Simulation summary

crystal; symmetry; system; method; remark; result; measured
Cu2SiSe3; Cm; Cm order with 50% unlike pairs; optB86b-vdW; -; cell volume per atom 21.3 Å³/atom; -
rhombohedral Pd4Ni; R-3m; spin polarization neglected; r2SCAN; -; "density of states within about 0.4 eV of the Fermi energy 1.771 states/eV per atom; total energy relative to the FM-initialised calculation 381.0 meV per Ni atom"; -
tetragonal Ti2CrN3; I4/mmm; (001) biaxial strain, ε = -1.5%; MACE-MPA-0 (machine-learned potential); -; cell volume per atom 9.0 Å³/atom; -
trigonal CdSnSeTe; P3m1; -; r²SCAN+rVV10; -; "a-axis length 4.277 Å; c 16.31 Å; mass density 5.627 g/cc; ⟨dNN⟩ 2.772 Å"; -
monoclinic C2Br3N; P2_1/c; pressurized to 1.5 GPa; rVV10; -; me* 1.76 m0; -
Pb2Sn2S3Te; Pmm2; -2.4% uniaxial strain along [100]; BEEF-vdW; -; cell volume per atom 29.4 Å³/atom; -
orthorhombic Fe2YO; Imma; uniaxial strain ε = -0.5% along [010]; r2SCAN; -; magnetic moment per atom 0.03 μB per atom; -
monoclinic NbOBrI2; C2/m; (010) biaxial strain, ε = +0.5%; vdW-DF-C09; -; calculated minimum vertical band gap 0.616 eV; -
tetragonal Sb2S2Te; I4/mmm; -; r²SCAN+D4; -; "spectral reflectance at 589 nm 59.64 %; optical constant n at 589 nm 5.233; optical extinction coefficient at a wavelength of 589 nm 3.607; optical constant n at 193 nm 1.158; optical extinction coefficient at a wavelength of 193 nm 1.829"; -
orthorhombic KBa2BiO5; Immm; (010) biaxial strain, ε = -0.5%; PBEsol; -; cell volume per atom 18.4 Å³/atom; -
C6H4ClNO; P21; -2% biaxial strain in the (100) plane; DD-r²SCANH; -; calculated minimum vertical band gap 3.165 eV; -
Sc8ZrN6; R-3; at 3 GPa; HSE12s; -; cell volume per atom 13.8 Å³/atom; -
monoclinic Ba2SnO2S2; P2_1/m; -; PBEsol; -; formation energy -1.91 eV per atom; -
trigonal BaB2F8; P-3m1; -; LDA; -; cell volume per atom 12.4 Å³/atom; BaB2F8 (C2/m): volume 12.61 Å³/atom (200 K, diffraction)
trigonal Mg2CdZnS4; P3m1; 10% unlike-species pairs, P3m1 ordering; PET-OMAD-S (machine-learned potential); -; formation energy -1.06 eV per atom; -
cubic Sn3Sb4; P-43m; pressurized to 2 GPa; r2SCAN; -; cell volume per atom 33.1 Å³/atom; -
ZrV5Cr2; I4/mmm; -; SevenNet-l3i5 (machine-learned potential); -; formation energy 0.13 eV per atom; -
SrCuSi; P63/mmc; -; vdW-DF3-opt1; -; formation energy -0.39 eV per atom; -
Au9AlSn2; P4/mmm; -; N12; -; density of states within about 0.4 eV of the Fermi energy 0.333 states/eV per atom; -
FePt2Mn; Pmmm; -; HSE06; "not the ground state; doubtful: it relaxed to a cell whose proportions differ from the given one's by over 8%"; formation energy -0.63 eV per atom; -
tetragonal MgSc2SiN4; I-42m; keeping the MgGa2SiN4 lattice; r2SCAN; -; calculated E_gap 2.61 eV; -
monoclinic Zr2V4Mo2Si3Ge; C2; -; N12; -; formation energy -0.51 eV per atom; -
Pb2CdSnTe4; R3m; -; r2SCAN; -; calculated E_gap 0.35 eV; -
PbZn3S3Te; R3m; -; PET-OMat-S (machine-learned potential); -; cell volume per atom 25.0 Å³/atom; -